Computed values

| Compound | Space group | System | Method | Remark | Result | experiment |
|---|---|---|---|---|---|---|
| HoBi2O4Cl | P4/mmm | at 300 K | r2SCAN | - | lattice thermal conductivity along the a axis 9.4 W m-1 K-1; lattice thermal conductivity along the b axis 9.4 W m-1 K-1; lattice part of the thermal conductivity along c 1.2 W m-1 K-1 | - |
| DyBi<sub>2</sub>O<sub>4</sub>Cl | #123 | at 600 K | r2SCAN | - | lattice component of thermal conductivity (κ<sub>l</sub>) 3.2 W m-1 K-1; κ<sub>lat</sub> without phonon-isotope scattering 3.2 W m-1 K-1; κ<sub>L</sub> at 100 nm grain size 2.8 W m-1 K-1; phonon thermal diffusivity D<sub>ph</sub> 1.4 mm²/s; volumetric specific heat at constant volume 2.37 MJ/(m³ K); specific-heat-weighted anharmonic phonon linewidth in percent of frequency 6.4 | - |
| PdSiSeS2 | C2/m | at 300 K | r2SCAN+rVV10 | - | lattice thermal conductivity along the a axis 1.6 W m-1 K-1; lattice thermal conductivity along the b axis 38 W m-1 K-1; lattice part of the thermal conductivity along c 1.5 W m-1 K-1 | - |
| MnPSe4 | C2/m | at 600 K | r2SCAN+rVV10 | metallic, and in good metals electrons carry most of the heat; the lattice part leaves out scattering by electrons, so may be too high | lattice thermal conductivity along the a axis 0.88 W m-1 K-1; lattice thermal conductivity along the b axis 5.7 W m-1 K-1; lattice part of the thermal conductivity along c 7.1 W m-1 K-1 | - |
| SrMoO4 | P21/c | at 300 K | r2SCAN | - | lattice component of thermal conductivity (κ<sub>l</sub>) 0.98 W m-1 K-1; κ<sub>lat</sub> without phonon-isotope scattering 0.98 W m-1 K-1; κ<sub>L</sub> at 100 nm grain size 0.94 W m-1 K-1; phonon thermal diffusivity D<sub>ph</sub> 0.48 mm²/s; volumetric specific heat at constant volume 2.05 MJ/(m³ K); specific-heat-weighted anharmonic phonon linewidth in percent of frequency 6.9 | SrMoO4 (I41/a): thermal conductivity = 4.2 W/(m K) (in the basal plane, 300 K) |
| MnSc<sub>2</sub>CrO<sub>6</sub> | #14 | at 600 K | r2SCAN+U | - | lattice component of thermal conductivity (κ<sub>l</sub>) 4.1 W m-1 K-1; κ<sub>lat</sub> without phonon-isotope scattering 4.1 W m-1 K-1; κ<sub>L</sub> at 100 nm grain size 3.4 W m-1 K-1; phonon thermal diffusivity D<sub>ph</sub> 1.1 mm²/s; volumetric specific heat at constant volume 3.71 MJ/(m³ K); specific-heat-weighted anharmonic phonon linewidth in percent of frequency 3.9 | - |
| Mg<sub>30</sub>MnFeO<sub>32</sub> | #47 | at 300 K | r2SCAN+U | - | lattice component of thermal conductivity (κ<sub>l</sub>) 27 W m-1 K-1; κ<sub>lat</sub> without phonon-isotope scattering 28 W m-1 K-1; κ<sub>L</sub> at 100 nm grain size 12 W m-1 K-1; phonon thermal diffusivity D<sub>ph</sub> 8.2 mm²/s; volumetric specific heat at constant volume 3.29 MJ/(m³ K); specific-heat-weighted anharmonic phonon linewidth in percent of frequency 0.86 | - |
| SrSiN<sub>2</sub> | #14 | at 300 K | r2SCAN | - | lattice component of thermal conductivity (κ<sub>l</sub>) 4.2 W m-1 K-1; κ<sub>lat</sub> without phonon-isotope scattering 4.3 W m-1 K-1; κ<sub>L</sub> at 100 nm grain size 3.5 W m-1 K-1; phonon thermal diffusivity D<sub>ph</sub> 2.1 mm²/s; volumetric specific heat at constant volume 2.06 MJ/(m³ K); specific-heat-weighted anharmonic phonon linewidth in percent of frequency 1.9 | - |
| CaHfN<sub>2</sub> | #166 | at 600 K | r2SCAN | - | lattice component of thermal conductivity (κ<sub>l</sub>) 6.6 W m-1 K-1; κ<sub>lat</sub> without phonon-isotope scattering 6.7 W m-1 K-1; κ<sub>L</sub> at 100 nm grain size 5.0 W m-1 K-1; phonon thermal diffusivity D<sub>ph</sub> 2.2 mm²/s; volumetric specific heat at constant volume 2.99 MJ/(m³ K); specific-heat-weighted anharmonic phonon linewidth in percent of frequency 5.0 | - |
| KTbS2 | R-3m | at 600 K | r2SCAN+rVV10 | - | lattice thermal conductivity along the a axis 2.9 W m-1 K-1; lattice thermal conductivity along the b axis 2.9 W m-1 K-1; lattice part of the thermal conductivity along c 1.4 W m-1 K-1 | - |
| Ba2AlNbO6 | Fm-3m | at 300 K | r2SCAN | - | lattice component of thermal conductivity (κ<sub>l</sub>) 8.6 W m-1 K-1; κ<sub>lat</sub> without phonon-isotope scattering 8.7 W m-1 K-1; κ<sub>L</sub> at 100 nm grain size 5.5 W m-1 K-1; phonon thermal diffusivity D<sub>ph</sub> 3.3 mm²/s; volumetric specific heat at constant volume 2.59 MJ/(m³ K); specific-heat-weighted anharmonic phonon linewidth in percent of frequency 1.9 | - |
| Ho<sub>2</sub>SiO<sub>4</sub>Se | #57 | at 600 K | r2SCAN | - | lattice thermal conductivity along the a axis 1.4 W m-1 K-1; lattice thermal conductivity along the b axis 2.2 W m-1 K-1; lattice part of the thermal conductivity along c 1.3 W m-1 K-1 | - |
| α-Co<sub>2</sub>P<sub>2</sub>O<sub>7</sub> | #14 | at 300 K | r2SCAN+U | - | lattice thermal conductivity along the a axis 4.0 W m-1 K-1; lattice thermal conductivity along the b axis 3.2 W m-1 K-1; lattice part of the thermal conductivity along c 3.9 W m-1 K-1 | - |
| Ca<sub>2</sub>MgMnSe<sub>4</sub> | #10 | at 300 K | r2SCAN | - | lattice thermal conductivity along the a axis 3.7 W m-1 K-1; lattice thermal conductivity along the b axis 3.1 W m-1 K-1; lattice part of the thermal conductivity along c 3.4 W m-1 K-1 | - |
| Sr2Hf3O8 | C2/m | at 300 K | r2SCAN | - | lattice thermal conductivity along the a axis 5.4 W m-1 K-1; lattice thermal conductivity along the b axis 7.3 W m-1 K-1; lattice part of the thermal conductivity along c 8.5 W m-1 K-1 | - |
| TlNdTe2 | R-3m | at 300 K | r2SCAN+rVV10 | - | lattice component of thermal conductivity (κ<sub>l</sub>) 1.3 W m-1 K-1; κ<sub>lat</sub> without phonon-isotope scattering 1.3 W m-1 K-1; κ<sub>L</sub> at 100 nm grain size 0.96 W m-1 K-1; phonon thermal diffusivity D<sub>ph</sub> 1.1 mm²/s; volumetric specific heat at constant volume 1.14 MJ/(m³ K); specific-heat-weighted anharmonic phonon linewidth in percent of frequency 3.4 | - |